Computed values

formula & space group & case & functional & remark & result & measured \\
\hline
InAl$_5$N$_6$ & P31m, no. 157 & - & DFT (PBEsol) & without LO-TO splitting & highest zone-center phonon frequency 755 cm-1 & - \\
InYO$_2$ & P6$_3$/mmc, no. 194 & - & DFT (PBEsol) & without LO-TO splitting & highest zone-center phonon frequency 567 cm-1 & - \\
NaLiO & Cmmm & - & HSE06 hybrid DFT & doubtful: the cell and its end members may not have kept one structure & energy of mixing from Li2O and Na2O in the P42/mnm structure 37.20 meV/atom & - \\
Ta$_5$Rh & P4/mmm, no. 123 & ε$_{biax}$ = -2% in the (001) plane & HSE06 hybrid DFT & without LO-TO splitting & highest zone-center phonon frequency 198 cm-1 & - \\
CsH$_2$P & Cm, no. 8 & - & r²SCAN+D3(BJ) & - & formation energy -0.39 eV/atom & - \\
Sc$_2$PdCuAl$_4$ & Amm2, no. 38 & - & HSE06 hybrid DFT & - & volume 16.8 Å³/atom & - \\
Mg$_3$Mn$_2$HgSe$_6$ & P3m1, no. 156 & - & r²SCAN+rVV10 & not the ground state & net magnetic moment 0.83 μB/atom & - \\
ScTi & P$\bar{3}$m1, no. 164 & superlattice, 4/4 stacking & PBEsol+SOC & - & net magnetic moment 0.14 μB/atom & - \\
Mg$_5$SSe$_4$ & I4/mmm, no. 139 & - & LC-ωPBE & - & calculated band gap 7.65 eV & - \\
BaAl$_2$O$_4$ & P6$_3$22, no. 182 & uniaxially strained by +3% along [0001] & r2SCAN meta-GGA & - & energy relative to the unstrained cell 7.803 meV/atom; uniaxial stress, positive in tension 5.892 GPa & - \\
InGa$_5$P$_3$As$_3$ & P3m1, no. 156 & - & DFT (PBEsol) & - & calculated band gap 0.23 eV & - \\
RbBa$_2$TaO$_5$ & Immm, no. 71 & ε$_{biax}$ = -1.6% in the (010) plane & r²SCAN+D3(BJ) & - & volume 17.3 Å³/atom & - \\
LaZnSi & I4$_1$md, no. 109 & - & MACE-MPA-0 (machine-learned potential) & - & shear modulus (Hill average) 49.78 GPa; Young's modulus (Hill average) 119.8 GPa; elastic constant C11 120.5 GPa; elastic constant C12 42.32 GPa; elastic constant C13 33.07 GPa; elastic constant C33 150.4 GPa & - \\
CaSb$_2$S$_4$ & R$\bar{3}$m, no. 166 & - & SevenNet-l3i5+D3(BJ) (machine-learned potential) & - & volume 23.1 Å³/atom & - \\
Ti$_2$IrCo$_5$ & Amm2, no. 38 & - & rMS-RPBEl & - & volume 11.8 Å³/atom & - \\
Pt$_8$Cu$_2$ZnHg & I4/mmm, no. 139 & - & vdW-DF2 & - & density of states within about 0.4 eV of the Fermi level 1.079 states/eV per atom & - \\
SiO$_2$ & P2$_1$/c, no. 14 & ε$_{biax}$ = -1.5% in the (100) plane & mTASK & - & calculated smallest direct gap 9.378 eV & unstrained SiO2 (P42/mnm): optical gap = 8.75 eV (single crystal, 290 K, optical absorption threshold) \\
Mg$_2$Pb$_2$SSe$_3$ & P3m1, no. 156 & - & GLLB-SC & - & hole mass (harmonic mean over directions) 1.170 m_e & - \\
ScKTe$_2$ & R3m, no. 160 & - & SevenNet-0 (machine-learned potential) & - & formation energy -1.21 eV/atom & - \\
Mo$_3$Se$_4$TeS & Cm, no. 8 & - & rVV10 & doubtful: the gap is so narrow that the bands may be crossed or inverted & calculated band gap 0.07 eV & - \\
TiTa$_2$Ru$_5$Al$_2$ & P4/mmm, no. 123 & - & DFT (PBEsol) & doubtful & resistivity from phonons at 300 K (along c) 36.58 μΩ cm & - \\
MgCd$_3$S$_4$ & P$\bar{4}$3m, no. 215 & ε$_{biax}$ = -2.4% in the (001) plane & HSE06 hybrid DFT & - & density 4.175 g/cm³; mean distance to the nearest neighbour 2.480 Å; shortest distance from Mg to its first shell of neighbours 2.447 Å; longest distance from Mg to its first shell of neighbours 2.447 Å; strain normal to the (001) plane 3.291 % & - \\
CNAS (Ca$_3$Al$_3$Si$_2$NbO$_{14}$) & - & - & SevenNet-l3i5 (machine-learned potential) & - & volume 12.3 Å³/atom & - \\
TaRuAs & F$\bar{4}$3m, no. 216 & ε$_{biax}$ = -1.5% in the (111) plane & SCAN & - & volume 16.8 Å³/atom & - \\
Cu2InAlS2Se2 & P1 & - & TM & - & formation energy -0.53 eV/atom & - \\
Rh$_2$CdAu$_3$Zn$_6$ & I4mm, no. 107 & - & r²SCAN+SOC & - & formation energy -0.28 eV/atom & - \\
AgAlO2 & Pna21 & +4.5% uniaxial strain along [001], other dimensions held & DFT (PBEsol) & - & energy relative to the unstrained cell 15.96 meV/atom; uniaxial stress, positive in tension 8.872 GPa & - \\
Hf2N2Te & Immm & - & WC & doubtful & mean electron effective mass 0.33 m_e & - \\
ZrGeO$_4$ & I$\bar{4}$m2, no. 119 & - & DFT (PBEsol) & doubtful & hole mass (harmonic mean over directions) 5.274 m_e & - \\
Sn$_2$Si$_7$C & R3m, no. 160 & ε$_{biax}$ = +0.75% in the (0001) plane & r2SCAN meta-GGA & - & density of states within about 0.2 eV of the Fermi level 0.076 states/eV per atom; energy relative to the unstrained cell 1.341 meV/atom; mean in-plane stress, positive in tension 1.450 GPa & - \\
NbMoSi$_4$C$_6$ & Pmm2, no. 25 & - & WC & doubtful: it includes the strain energy of another functional's geometry & formation energy 0.04 eV/atom & - \\
In2AlBAs4 & Amm2 & - & PET-OMAD-S (machine-learned potential) & - & formation energy -0.03 eV/atom & - \\